Computed values

Q: What does HSE give for Ag11V12IF72 [Pm]?
A: The computed band gap with spin-orbit coupling is 1.06 eV.

Task: estimate the the study of a defect in HSE06 (in r²SCAN+rVV10's lattice) result for a Ta atom occupying a Si lattice site in BaCdSiTe4 [P4/nbm].
Answer: Ta's donor level below the conduction-band bottom, by HSE06 0.83 eV and defect's deepest level by HSE06, from the nearer band edge 0.83 eV

Q: What does HSE give for HgSb2O6 [P-31m]?
A: The computed least direct gap is 2.93 eV and the computed band gap with spin-orbit coupling is 2.06 eV.

Task: estimate the the study of doping limits (r²SCAN+rVV10, against HSE06's band edges) result for MgHg2Te3 [P3m1].
Answer: p-type doping limit above the valence-band top -0.09 eV and n-type doping limit below the conduction-band bottom -0.41 eV

Task: estimate the r²SCAN result for ScFe [Pm-3m].
Answer: computed band gap 0.00 eV

Task: estimate the r²SCAN result for SrCu3Al2 [Cmmm].
Answer: energy of formation -0.23 eV per atom

Q: What does r²SCAN+rVV10 give for UO2(OH)2 [Pbca]?
A: The shear modulus is 18 GPa and the Young's modulus is 46 GPa.

Q: What does r²SCAN give for V9Mn8Fe2 [R-3m]?
A: The energy of formation is -0.20 eV per atom.

Q: What does r²SCAN give for the (131) surface of HgSnSCl2 [Cmcm]?
A: The surface energy is 0.18 J/m².

Task: estimate the r²SCAN result for W7Tc2Si [P4/mmm].
Answer: net moment 0.00 μB per atom

Q: What does r²SCAN give for C40 TaSi2 [P6222]?
A: The shear modulus is 157 GPa and the Young's modulus is 373 GPa.
Experiment gives TaSi2 (P6222) a shear modulus of 151 GPa (295 K, resonant ultrasound spectroscopy) and a Young's modulus of 359 GPa (295 K, resonant ultrasound spectroscopy).

Task: estimate the HSE result for InBr [Cmcm].
Answer: computed least direct gap 1.70 eV and computed band gap with spin-orbit coupling 1.38 eV
In experiments on InBr (Cmcm), the smallest direct gap is 2.33 eV (2 K, polarised reflection) and the band gap is 2.13 eV (an indirect exciton gap, at 2 K, by wavelength-modulated absorption, on a single crystal).

Task: estimate the HSE result for Ba16GdSc15O40 [Pm].
Answer: computed band gap 3.82 eV

Q: What does r²SCAN+rVV10 give for MgCdZn2Te4 [I-4]?
A: The bulk modulus is 46 GPa.

Task: estimate the r²SCAN result for alpha-Sm2S3.
Answer: shear modulus 40 GPa and Young's modulus 104 GPa

Q: What does r²SCAN+rVV10 give for B13C4N13 [Cc]?
A: The density is 2.33 g/cm³, the energy above competing phases is 36 meV/atom and the cohesive energy is 7.02 eV/atom.

Task: estimate the the study of a defect (r²SCAN+rVV10, against HSE06's band edges) result for a Cd atom occupying a B lattice site in B2SeS [R3m].
Answer: defect's formation energy in mid-gap, under the growth that favours it 2.61 eV

Q: What does r²SCAN give for Ti12SiO4N12 [I-43m]?
A: The energy of formation is -2.10 eV per atom.

Task: estimate the r²SCAN+rVV10 result for HgZn2Te3 [Cc].
Answer: energy of formation -0.41 eV per atom

Task: estimate the r²SCAN+rVV10 result for Sc6Ge5Se18 [P-3m1].
Answer: energy of formation -1.05 eV per atom

Task: estimate the r²SCAN result for Hg3Bi [P4/mmm].
Answer: energy of formation 0.03 eV per atom

Task: estimate the r²SCAN+rVV10 result for SrZn3S4 [I-42m].
Answer: density 4.10 g/cm³ and cohesive energy 3.60 eV/atom

Q: What does r²SCAN give for Ti2TaC2Sb2 [R-3m]?
A: The volume is 16.9 Å³ per atom.

Q: What does r²SCAN+rVV10 give for the (111) surface plane of InGaTe3 [Cc] (remark: may be polar)?
A: The surface energy is 0.47 J/m².